DFT results

CoCl3 (P-31m), sheet, 3 layers / HISS / electron affinity (EA) 4.84 eV
MgScNi4 (F-43m, No. 216), neutral Sc vacancy (VSc), 24-atom supercell / HSE06 / D(E) averaged from about 0.4 eV below to about 0.4 eV above E_F 0.648 states/eV per atom
Si6CGe5 (C2, No. 5) / GGA-PBEsol / ΔE_f 0.10 eV per atom
ZnSnO3 (R32), neutral H interstitial, 40-atom cell / HSE06 / calculated largest spacing between adjacent energy levels near the Fermi level 2.778 eV / calculated gap between the highest occupied and lowest unoccupied levels 0.000 eV [experiment: undoped ZnSnO3 (R-3): optical gap 3.7 eV (at an unstated temperature, by optical absorption)]
Sr2MoO5 (C2/m, No. 12), Ta at the Mo position (TaMo), site fraction 1/4 / HSE06 / calculated largest spacing between adjacent energy levels near the Fermi level 3.733 eV / calculated gap between the highest occupied and lowest unoccupied levels 0.000 eV
Hf2Nb3C2N3(100) surface (C2/m, No. 12), d_slab = 4.6 Å / GGA-PBEsol / D(E) averaged from about 0.2 eV below to about 0.2 eV above E_F 0.827 states/eV per atom
Ba3AlSn2O9 (P-3m1), neutral Sn vacancy, 30-atom cell / HSE06 / D(E) averaged from about 0.4 eV below to about 0.4 eV above E_F 0.582 states/eV per atom
Sc5Sb4Bi (Immm, No. 71) / r²SCAN / ΔE_f -1.08 eV per atom